Calculated properties

According to r2SCAN, Hg3Se2Br2 (C2/m, #12) has a calculated smallest valence-to-conduction band separation at the same k-point of 1.93 eV. Experiment gives it a band gap of 2.22 eV (direct).
According to PBEsol-1/2, cadmium iron oxide spinel ferrite (geometry: r2SCAN+U) has a calculated smallest valence-to-conduction band separation at the same k-point of 1.54 eV. Experiment gives CdFe2O4 (alloy, Fd-3m) a smallest direct gap of 2.1 eV (film, 130 nm, optical absorption).
According to PBE+D3, Fe2Ge3 (P-4c2, #116) has a calculated smallest valence-to-conduction band separation at the same k-point of 0.13 eV.
According to TASK, ThOTe (P4/nmm) (on the r2SCAN structure) (remark: it relaxed far from the starting structure) has a calculated smallest valence-to-conduction band separation at the same k-point of 1.56 eV. In experiments on it, the optical gap is 1.45 eV (at an unstated temperature, by optical absorption, on a single crystal).
At the r2SCAN0 level, Cs2Hg3I8 (Cm) shows a calculated smallest valence-to-conduction band separation at the same k-point of 3.66 eV.
At the r2SCAN level, cobalt(II) antimonate (P42/mnm, #136) shows a calculated smallest valence-to-conduction band separation at the same k-point of 0.08 eV. As measured, CoSb2O6 (P42/mnm) has an optical gap of 1.82 eV (powder, UV-visible spectroscopy).
According to r2SCAN, alpha-calcium silicon nitride has a calculated smallest valence-to-conduction band separation at the same k-point of 4.02 eV. In experiments on it, the optical gap is 4.16 eV (orthorhombic, approximate value, diffuse reflection spectrum).
At the PBE0 level, Ce15B8N25 (R-3c) shows a calculated smallest valence-to-conduction band separation at the same k-point of 1.09 eV.
According to PBE0, K2EuGeSe5 (P21/c, #14) has a calculated smallest valence-to-conduction band separation at the same k-point of 2.59 eV. Experiment gives it a band gap of 1.84 eV (monoclinic).
At the r2SCAN0 level, alpha-tristrontium phosphate shows a calculated smallest valence-to-conduction band separation at the same k-point of 8.97 eV.
According to PBE+D3, Cs3Sb2I9 (P-3m1) has a calculated smallest valence-to-conduction band separation at the same k-point of 1.41 eV.
According to r2SCAN, BaSnS2 (P21/c, #14) has a calculated smallest valence-to-conduction band separation at the same k-point of 2.08 eV. As measured, it has a band gap of 2.4 eV (monoclinic).
At the HSE06+D3 level, lawrencite (FeCl2) (R-3m) (remark: D3 may have made this false) shows a calculated smallest valence-to-conduction band separation at the same k-point of 3.49 eV.
According to DD-RSH-CAM with spin-orbit coupling, CsNbB2O6 (Pmn21) (on the r2SCAN structure) has a calculated smallest valence-to-conduction band separation at the same k-point of 7.21 eV.
At the PBE0 level, chalcopyrite-type zinc germanium diphosphide shows a calculated smallest valence-to-conduction band separation at the same k-point of 2.71 eV. As measured, ZnGeP2 (I-42d) has a smallest direct gap of 2.37 eV (chalcopyrite, 300 K, A transition, pseudodirect material).
At the HSE06 level, Rb3Nb2AsSe11 (Cc, #9) shows a calculated smallest valence-to-conduction band separation at the same k-point of 2.09 eV.
According to HSE06, SrBi2Nb2O9 (Cmc21) has a calculated smallest valence-to-conduction band separation at the same k-point of 3.81 eV. When SrBi2Nb2O9 (Cmc21) is measured, the band gap is 3.43 eV (powder, UV-visible absorption edge).
At the revPBE+D3 level, yttrium trichloride (C2/m, #12) shows a calculated smallest valence-to-conduction band separation at the same k-point of 4.61 eV.
At the LDA level, beryl (Be3Al2Si6O18) shows a calculated smallest valence-to-conduction band separation at the same k-point of 5.50 eV. Experiment gives it a band gap of 8.9 eV (single crystal, 300 K, estimate from VUV reflection and luminescence excitation spectra).
According to PBEsol, Cs2Sb (Pnma, #62) (remark: it relaxed far from the starting structure) has a calculated smallest valence-to-conduction band separation at the same k-point of 0.20 eV.
At the r2SCAN0 level, InF3 (R-3c) (on the r2SCAN structure) shows a calculated smallest valence-to-conduction band separation at the same k-point of 7.76 eV. As measured, InF3 (R-3c) has a band gap of 8.2 eV.
At the r2SCAN0 level, α-BeCl2 (Ibam) shows a calculated smallest valence-to-conduction band separation at the same k-point of 9.32 eV.
According to HSE06 with spin-orbit coupling, Pb4V2O4(Se2O5)(SeO3)4 (Fdd2, #43) (single point on the HSE06 geometry) has a calculated smallest valence-to-conduction band separation at the same k-point of 3.74 eV.
According to r2SCAN0, Ba2YInSe5 (Cmc21, #36) has a calculated smallest valence-to-conduction band separation at the same k-point of 3.06 eV. In the lab, it shows a band gap of 2.31 eV (powder, diffuse reflectance).